Computed values

A15 Nb₃Al, -0.5% (110) biaxial strain | DFT (PBEsol) | computed band gap: 0.0 eV; vs experimental value: unstrained Nb3Al (Pm-3n): band gap 0 eV (a metal, no gap)
Ga₂TiO₅ [C2/c] | PBE0 | computed band gap: 4.7 eV
ordered Sc₀.₅In₀.₅N [R3̄m], +1.6% (0001) biaxial strain | HSE03 | computed band gap: 3.0 eV
In₅AlN₆ [R3], -3.6% (0001) biaxial strain | PBE+D3 | computed band gap: 0.2 eV
ordered Sn₀.₃₇₅Si₀.₁₂₅Ge₀.₅ [Cm], -1% (001) biaxial strain | r2SCAN meta-GGA | computed band gap: 0.0 eV
Si₃Ge₂Sn [Imm2], +1.2% (001) biaxial strain | DFT-LDA (remark: doubtful: the gap is so narrow that the bands may be crossed or inverted) | computed band gap: 0.1 eV
Ba₂ZrPbO₆ [P4/mmm] | HSE06@PBE | computed band gap: 3.3 eV
cuprite-type Ag₂O, +0.8% (110) biaxial strain | HSE06 hybrid DFT | computed band gap: 1.2 eV; vs experimental value: unstrained Ag2O (Pn-3m): band gap 1.4 eV
LiPSe2 [Cc], +0.8% biaxial strain in the (100) plane | GW (G0W0 from PBE) | computed band gap: 1.7 eV
In5N2As3 [C2], -0.5% biaxial strain in the (001) plane | LAK | computed band gap: 0.0 eV
ZrSi5N8 [Pm], +3% biaxial strain in the (010) plane, other dimensions held | HSE06@PBE | computed band gap: 3.5 eV
Na₂SnMoO₆ [R3̄] | GW (G0W0 from PBE) | computed band gap: 3.7 eV
H₂SeO₃ [P1], at 6 GPa | r²SCAN+D3(BJ) | computed band gap: 4.5 eV
tetragonal perovskite BaTiO₃ | GW (G0W0 from PBE) | computed band gap: 3.3 eV; vs experimental value: band gap 3.3 eV (perovskite, approximate)
diopside (CaMgSi2O6) [C2/c] | DFT-LDA | computed band gap: 5.2 eV
Hg2Mn4Se5Te [P3m1] | r2SCAN meta-GGA | computed band gap: 0.0 eV